First-principles data

| crystal | symmetry | case | functional | remark | result | experiment |
|---|---|---|---|---|---|---|
| monoclinic Hg1 S8 Sb4 | C2/c, monoclinic | - | RPBE | it relaxed far from the starting structure | static dielectric constant 5.7 | static permittivity 27 (livingstonite, in the basal plane, 295 K, at microwave frequency) |
| A15 Nb3Sn | - | - | rVV10 | - | P-wave velocity 4.87 km s⁻¹; transverse acoustic velocity 1.95 km s⁻¹; θD 244 K | Debye temperature 228 K (A15, calorimetric, specific heat) |
| Sr2YNbO6 | P21/c | - | r2SCAN0 | - | calculated band gap 6.07 eV | band gap 3.9 eV (powder, diffuse reflectance) |
| orthorhombic intermetallic HoAu3 | Pmmn, orthorhombic | - | PBEsol | - | lattice constant a 4.953 Å; b 6.003 Å; length of lattice vector c 5.077 Å | a = 4.966, b = 6.06, c = 5.086 Å (diffraction, on the paper's own axes) |
| NaSb | P21/c | on the r2SCAN+rVV10 structure | G0W0 and the Wannier-Mott model, for the lowest exciton, which may be dark or indirect | estimated for the indirect exciton, with the direct one at 1.29 eV, and with the binding by the Wannier–Mott model | calculated optical bandgap 1.10 eV | band gap 0.82 eV |
| orthorhombic cerium telluride (CeTe3) | Cmcm, orthorhombic | - | LAK | - | atomic volume 34.5 A^3/atom | CeTe3 (Ama2): volume 31.13 Å³/atom (diffraction) |
| wolframite-type MgWO4 | P2/c | - | HSE06 | - | static dielectric constant 13.5 | static permittivity 18 (298 K, component eps11, 5-500 kHz) |
| orthorhombic indium iodide (InI) | Cmcm, orthorhombic | - | PBEsol | - | lattice constant a 4.738 Å; b 12.449 Å; length of lattice vector c 4.690 Å | a = 4.763, b = 12.781, c = 4.909 Å (diffraction, on the paper's own axes) |
| rhombohedral As1 Se3 Tl3 | R3m, rhombohedral | - | revPBE | it relaxed far from the starting structure | incompressibility 3 GPa | - |
| Tl2Ba2CaCu2O8 | I4/mmm | - | r2SCAN+U | - | heat of formation -1.77 eV per atom | - |
| body-centered cubic Nb | - | - | revPBE | - | magnetization M 0.00 μB/atom | - |
| Heusler Co2FeSi | - | - | r2SCAN+D3 | - | heat of formation -0.45 eV per atom | formation enthalpy -154 kJ/mol (powder, 298 K, high-temperature direct synthesis calorimetry) |